Computed values

Formula, Space group, Method, Result, measured
Ba2Ni2O5, R32, HSE06, calculated smallest valence-to-conduction band separation at the same k-point 3.39 eV; ρ_calc 4.68 g cm⁻³; formation energy with respect to competing phases 69 meV per atom, -
rhombohedral Cd2NiO2(OH)2, "R-3m, rhombohedral", HSE06, calculated smallest valence-to-conduction band separation at the same k-point 2.33 eV; ρ_calc 6.22 g cm⁻³; formation energy with respect to competing phases 84 meV per atom, -
CsSr4YAs4, P21/c, r2SCAN+rVV10, calculated smallest valence-to-conduction band separation at the same k-point 1.11 eV, -
In2SnTe, I-42d, HSE06, calculated smallest valence-to-conduction band separation at the same k-point 0.32 eV; calculated band gap including spin-orbit coupling 0.12 eV, -
orthorhombic Cs2NaAlBi2, "Ibam, orthorhombic", HSE06, calculated smallest valence-to-conduction band separation at the same k-point 1.14 eV; calculated band gap including spin-orbit coupling 0.50 eV, -
tetragonal CuBeO2, "P42/mmc, tetragonal", r2SCANh, calculated smallest valence-to-conduction band separation at the same k-point 2.62 eV; ρ_calc 5.03 g cm⁻³, -
rhombohedral PbY2ZrO6, "R3, rhombohedral", HSE06, calculated smallest valence-to-conduction band separation at the same k-point 4.05 eV, -
trigonal GdBiO3, "P31m, trigonal", HSE06, calculated smallest valence-to-conduction band separation at the same k-point 4.17 eV, "GdBiO3 (fluorite-type cubic, Fm-3m): band gap = 2.25 eV (powder, UV-Vis diffuse reflectance)"
orthorhombic Cu2VO5, "Pnnm, orthorhombic", r²SCAN, calculated smallest valence-to-conduction band separation at the same k-point 0.45 eV, -
TeS2, C2, HSE06, calculated smallest valence-to-conduction band separation at the same k-point 2.22 eV, -
cubic Mn2MoO4, "Fd-3m, cubic", r2SCAN+U, calculated smallest valence-to-conduction band separation at the same k-point 2.10 eV, -
monoclinic LaHfSbO6, "P2/c, monoclinic", r2SCAN+rVV10, calculated smallest valence-to-conduction band separation at the same k-point 4.11 eV, -